Computed values

Measurements on Ca2 Cu1 O3 (Immm) find a volume of 12.56 Å³/atom (diffraction). Within HSEsol, Ca2 Cu1 O3 (#71) is found to have a volume of 12.1 Å³ per atom.
Experiment gives FeSb2O4 (P42/mbc) an ordered moment of 3.8 μB (for Fe, 4.2 K, neutron powder diffraction). FeSb2O4 (P42/mbc) was studied in BLYP, where its spin moment of Fe equals 3.37 μB.
L12 TiRh3 was studied in BEEF-vdW, where its formation energy equals -0.62 eV per atom.
Cs2KMnF6 (Fm-3m) was studied in r2SCAN+D4, where its spin moment of Mn equals 3.26 μB.
Experimentally, GeS (Pnma) has a refractive index of 3.267 (at 589 nm). Within B3LYP, orthorhombic GeS (Pnma) (remark: of the electrons alone, at long wavelengths) is found to have a refractive index of 2.44 and a birefringence of 0.546.
Measurements on HgTe (F-43m) find a volume of 34.01 Å³/atom (diffraction). coloradoite (HgTe) was studied in BLYP, where its volume equals 39.9 Å³ per atom.
In the lab, Rb2TeBr6 (Fm-3m) shows an optical gap of 2.07 eV (powder, UV-visible absorption edge). vacancy-ordered double perovskite Rb2TeBr6 (Fm-3m) (on the r2SCAN+rVV10 structure) was studied in r2SCAN0, where its calculated band gap equals 3.16 eV.
In the lab, TiPd (Pmma) shows a = 4.55 Å (powder, X-ray diffraction, on the paper's own axes). orthorhombic TiPd martensite was studied in optB86b-vdW, where its lattice constant a equals 4.557 Å, its lattice constant b equals 2.773 Å and its lattice constant c equals 4.859 Å.
Within r2SCAN+D4, monoclinic ZnWO4 is found to have an isotropic shear modulus of 58.3 GPa, an isotropic Young's modulus of 156 GPa, an isotropic Poisson's ratio of 0.343, an elastic constant C11 of 248 GPa, an elastic constant C12 of 117 GPa and an elastic constant C13 of 128 GPa.
hexagonal perovskite Ba5Ta4O15 was studied in r2SCAN0 (remark: of the electrons alone, at long wavelengths), where its refractive index equals 2.00 and its birefringence equals 0.0974.
Experiment gives CsF (Fm-3m) a band gap of 9.9 eV (rocksalt). Within r2SCAN, rock-salt CsF is found to have a calculated band gap of 6.14 eV.
Within PBEsol-1/2, F1 O5 Pb1 Se1 V1 (#61) (single point on the r2SCAN geometry) is found to have a calculated least direct gap of 3.45 eV.